In<sub>2</sub>Na<sub>2</sub>SiS<sub>6</sub> (Cc, No. 9) by vdW-DF2 -> energy of formation -0.94 eV/atom
Tl<sub>2</sub>TeI<sub>6</sub> (P2<sub>1</sub>/c, No. 14), on the r2SCAN+rVV10 structure by G₀W₀@PBE -> theoretical band gap 2.31 eV; vs experiment: optical gap = 1.47 eV (optical)
barium sulfate (Pnma, No. 62) by MS2 -> isotropic shear modulus 17.8 GPa, isotropic Young's modulus 48.3 GPa, isotropic Poisson's ratio 0.357, elastic constant C11 93.2 GPa, elastic constant C12 48.7 GPa, elastic constant C13 34.9 GPa; vs experiment: shear modulus = 23.8 GPa (barite), Young's modulus = 57.8 GPa (barite, polycrystal, natural massive barite), Poisson's ratio = 0.318 (295 K, Voigt-Reuss-Hill average of measured elastic constants)
antifluorite potassium sulphide by vdW-DF-cx -> lattice constant a 7.374 Å; vs experiment: a = 7.39 Å (fluorite, X-ray diffraction)
cubic zirconium dioxide by B3LYP (remark: without LO-TO splitting) -> top optical phonon 567 cm-1; vs experiment: ZrO2 (monoclinic, P21/c): highest zone-centre phonon = 757 cm⁻¹ (highest Raman-active mode, Raman spectroscopy)
bcc tungsten by vdW-DF-cx -> volume 15.7 Å³/atom; vs experiment: volume = 15.85 Å³/atom (diffraction)
delta-yttrium(III) sulfide (P2<sub>1</sub>/m, No. 11) by r2SCAN+D3 -> theoretical least direct gap 1.83 eV; vs experiment: band gap = 2.58 eV (monoclinic)
CdI2-type VCl2 (P-3m1) by DFT-PBE -> energy of formation -1.22 eV/atom; vs experiment: formation enthalpy = -452 kJ/mol (298 K)
AlTi<sub>2</sub>N MAX phase, on the r2SCAN structure by RPA -> bulk modulus 160 GPa; vs experiment: bulk modulus = 169 GPa (MAX phase)
half-Heusler SnPtHf by r2SCAN+rVV10 -> theoretical band gap 1.05 eV
Rb2ZrF6 (P-3m1) by DFT (r2SCAN) (remark: without LO-TO splitting) -> top optical phonon 577 cm-1
spinel ZnCr2S4 (Fd-3m) by revPBE (remark: in its own antiferromagnetic order) -> net moment 0.00 μB/atom; vs experiment: saturation moment per atom = 0.8571 μB (single crystal, in a saturating field, 1.5 K, pulsed-field magnetisation)
zincblende manganese(II) sulfide by DFT-PBE -> highest phonon at Γ with LO-TO splitting 321 cm⁻¹, LO phonon at Γ 321 cm⁻¹
D022 niobium trialuminide (I4/mmm, No. 139) by DFT (r2SCAN) -> lattice constant a 3.834 Å, lattice constant c 8.578 Å; vs experiment: a = 3.844, c = 8.605 Å (D022)
hcp holmium by DFT (r2SCAN) -> isotropic shear modulus 30.5 GPa, isotropic Young's modulus 74.1 GPa, isotropic Poisson's ratio 0.214, elastic constant C11 87.3 GPa, elastic constant C12 29.7 GPa, elastic constant C13 16.9 GPa; vs experiment: shear modulus = 26.3 GPa (hexagonal), Young's modulus = 67.1 GPa (hcp), Poisson's ratio = 0.231 (polycrystal, 295 K), C11 = 76.5 GPa (295 K, measured values compiled by Hearmon), C12 = 26.1 GPa (hcp, 300 K), C13 = 21 GPa (295 K, measured values compiled by Hearmon)
zincblende zinc(II) selenide (F-43m, No. 216) by vdW-DF-cx -> elastic constant C33 84.4 GPa, elastic constant C44 38.0 GPa, elastic constant C66 38.0 GPa; vs experiment: C44 = 40.6 GPa (295 K, ultrasonic pulse echo)